Computed values

ordered NiP0.5As0.5 (space group No. 187) by PET-OMat-S (machine-learned potential) => formation energy -0.33 eV/atom
PtPdSiGe (space group No. 26), superlattice with 1/1 periodicity by SCAN (remark: doubtful: it includes the strain energy of another functional's geometry) => formation energy -0.62 eV/atom
AgAuCu2Sn2 (space group No. 107), superlattice with 1/1 periodicity by PBEsol => formation energy -0.05 eV/atom
BiSbSeTe2, free-standing 2D crystal by MACE-MPA-0+D3(BJ) (machine-learned potential) => formation energy -0.18 eV/atom
PbSnF2I2 (space group P4mm) by rev-vdW-DF2 => formation energy -1.65 eV/atom
MnCoCuAl (space group No. 99) by PBEsol (remark: not the ground state) => formation energy -0.14 eV/atom
MoO3 (space group Pm-3m) by LAK => formation energy -2.06 eV/atom; vs observed: MoO3 (molybdite, Pnma): formation enthalpy -745.2 kJ/mol (298 K)
WVSeSTe2 (space group No. 156), superlattice with 2/2 periodicity by PBE+D3(BJ) => formation energy -0.48 eV/atom
MnCrNi2As2 (space group Pmm2), 1 + 1 superlattice by PBE (remark: doubtful: it includes the strain energy of another functional's geometry) => formation energy -0.08 eV/atom
ordered Cd0.5Hg0.5S0.5Te0.5 (space group No. 156) by PET-OMat-S (machine-learned potential) => formation energy -0.28 eV/atom
CoPtNi (space group P3m1) by r2SCAN (remark: doubtful: it includes the strain energy of another functional's geometry) => formation energy -0.01 eV/atom
ordered Mg0.5Cd0.5SiAsP (space group No. 81), superlattice with 2/2 periodicity by r2SCAN => formation energy -0.36 eV/atom
ordered In0.5Ga0.5Sb (space group No. 156), superlattice with 2/2 periodicity by PBEsol => formation energy -0.08 eV/atom
SnSb2Te4, free-standing 2D crystal by PET-MAD-S 1.6 (machine-learned potential) (remark: doubtful: it includes the strain energy of another functional's geometry) => formation energy -0.17 eV/atom
MnCoAs (space group F-43m) by r2SCAN (remark: doubtful: it includes the strain energy of another functional's geometry) => formation energy -0.29 eV/atom
Ti4GaSn (space group No. 187), superlattice with 1/1 periodicity by MACE-MPA-0 (machine-learned potential) => formation energy -0.36 eV/atom
WMoS4 (space group P-6m2) by rev-vdW-DF2 => formation energy -1.01 eV/atom
ordered PbCdSeTe0.5S0.5 (space group No. 7), superlattice with 2/2 periodicity by PBEsol => formation energy -0.45 eV/atom
InSe (indium monoselenide), free-standing 2D crystal by PBE+D3(BJ) => formation energy -0.42 eV/atom
InScGaAlO6 (space group R3), 2 + 2 superlattice by r2SCAN (remark: doubtful: it includes the strain energy of another functional's geometry) => formation energy -2.73 eV/atom
MgZnSnSiO6 (space group R3), 1 + 1 superlattice by PBEsol => formation energy -2.18 eV/atom
ordered ZrSn0.5Si0.5O4 (space group No. 119) by PBE => formation energy -2.70 eV/atom
A-type scandium oxide by PBEsol => formation energy -3.55 eV/atom; vs observed: Sc2O3 (Ia-3): formation enthalpy -1908 kJ/mol (298 K, Kubaschewski thermochemical tables)
TiCuNiAl (space group No. 99) by PET-OMat-S (machine-learned potential) => formation energy -0.36 eV/atom